Q: What does HSE06@PBE give for the (10-10) K2PtF6 surface (No. 164) (10.2-Å-thick slab)?
A: The electron affinity χ is 2.75 eV.

Q: What does DFT (PBEsol) give for YLuSiGeO7 (No. 1)?
A: The hole eff. mass (directional harmonic avg.) is 2.732 m_e and the energy relative to the composition-weighted average of YLuGe2O7 and YLuSi2O7 in their C2 forms is 6.056 meV atom⁻¹.

Task: estimate the SevenNet-0 (machine-learned potential) result for a fluorine dopant on an oxygen site (FO) (4-fold site) in M'-type YTaO4 (1 out of 16).
Answer: substitution energy 1.13 eV

Task: estimate the PET-MAD-S 1.6 (machine-learned potential) result for a 2D sheet of ordered PbSnSe1.5S0.5.
Answer: average two-dimensional elastic modulus E2D 43.26 N/m

Task: estimate the DFT-LDA result for a 2D sheet of Bi2PCl2I (No. 31) (2-layer).
Answer: electron affinity χ 4.36 eV

Task: estimate the optB88-vdW result for ordered Hf0.2Zr0.8O2 (No. 87).
Answer: calculated maximum gap around the Fermi energy 3.393 eV and calculated HOMO-LUMO gap 3.393 eV

Q: What does HSE06@PBE give for the (11-20) LaYO3 surface (No. 156) (5.7-Å-thick slab)?
A: The ionization energy is 5.02 eV.

Task: estimate the PBE+D3 result for a sheet of rhombohedral Bi2Se3 (R-3m) (2 layers).
Answer: calculated Eg (direct) 0.595 eV
Experiment gives Bi2Se3 (tetradymite-type layered, R-3m) an optical gap of 0.52 eV (few layers, film, 6 layers, optical absorption).

Q: What does r2SCAN+D3(BJ) give for BiSbSeTe2 (P21/m)?
A: The unit-cell edge length a is 7.370 angstrom, the b-axis lattice constant is 4.247 angstrom, the unit-cell parameter c is 10.51 angstrom, the crystal density is 6.899 g/cm^3, the mean nearest-neighbour distance is 2.967 angstrom and the β (conventional cell) is 103.4 deg.

Task: estimate the revTPSS result for Ca3As2O8 (R-3m) (remark: doubtful: it includes the strain energy of another functional's geometry).
Answer: heat of formation -2.27 eV per atom
When Ca3As2O8 (R3c) is measured, the formation enthalpy is -796 kcal/mol (298 K).

Task: estimate the DFT-LDA result for PdSeS (P21/c) (remark: doubtful: it includes the strain energy of another functional's geometry).
Answer: heat of formation -0.33 eV per atom

Q: What does PET-MAD-S 1.6+D3(BJ) (machine-learned potential) give for ordered In0.5Ga0.5Se (No. 186)?
A: The bulk modulus B is 30 GPa.